When C5FeO5 (#15) is calculated with HSE06+D3, the cell volume per atom is 15.9 Å^3/atom. In experiments on it, the volume is 16.01 Å³/atom (diffraction).
When ZnCaOTe (#186) is calculated with DD-r²SCANH, the calculated smallest valence-to-conduction band gap at the same k-point is 2.957 eV.